Computed values

Crystal, Space group, System, Functional, Result, experiment
orthorhombic La3CeO4, No. 38, under 15 GPa, hybrid DFT (HSE06), calculated energy band gap 0.00 eV, -
zincblende GaP, No. 216, -, DFT (PBEsol), mean atomic volume 20.1 Å^3/atom, volume 20.24 Å³/atom (diffraction)